We ran r²SCAN+rVV10 on K4OI2 in I4/mmm, No. 139 and found that its calculated bandgap energy is 1.74 eV.
When Bi2Se3 in Immm, No. 71 is calculated with r2SCAN meta-GGA, the clamped-ion dielectric permittivity ε(∞) is 21.98. Experiment gives Bi2Se3 (R-3m) an electronic permittivity of 25.6 (in the basal plane, infrared reflectivity).
When Bi2TeF4 in R-3m, No. 166 is calculated with r2SCAN meta-GGA, the clamped-ion dielectric permittivity ε(∞) is 8.21, the lowest optic-mode frequency ω_opt,min is -84 cm-1 and the highest phonon frequency at Γ with the non-analytical term correction is 413 cm-1.
We ran GGA-PBEsol on BaAu in Pnma, No. 62 and found that its ρ(300 K) is 45.0 μΩ·cm.
We ran r2SCAN meta-GGA on CdTaS2 in P6_3/mmc, No. 194 and found that its cell volume per atom is 20.6 Å³ per atom.
When VSbO4 in C2/c, No. 15 is calculated with r²SCAN+rVV10, the D_calc is 5.12 g/cm3, the decomposition energy (negative if stable) is 87 meV atom⁻¹ and the atomization energy per atom is 5.24 eV atom⁻¹. When VSbO4 (P42/mnm) is measured, the density is 5980 kg/m³.
We ran r2SCAN meta-GGA on ZrAsTe in P4/nmm, No. 129 and found that its electrical resistivity due to phonon scattering at 300 K along the least resistive direction is 14.48 μΩ·cm, its ratio of the largest to the smallest principal resistivity is 27.47, its electrical resistivity due to phonon scattering at 77 K, calculated with Ziman's formula and the r2SCAN functional is 3.29 μΩ·cm, its phonon-limited (1/ρ)(dρ/dT) at T = 300 K from r2SCAN is 0.363 % per K, its Drude relaxation time at 300 K (r2SCAN) is 14.0 fs and its r2SCAN plasma frequency is 4.04 eV.
We ran r²SCAN+rVV10 on PmTeCl in P4/nmm, No. 129 and found that its D_calc is 6.40 g/cm3 and its decomposition energy (negative if stable) is -19 meV atom⁻¹.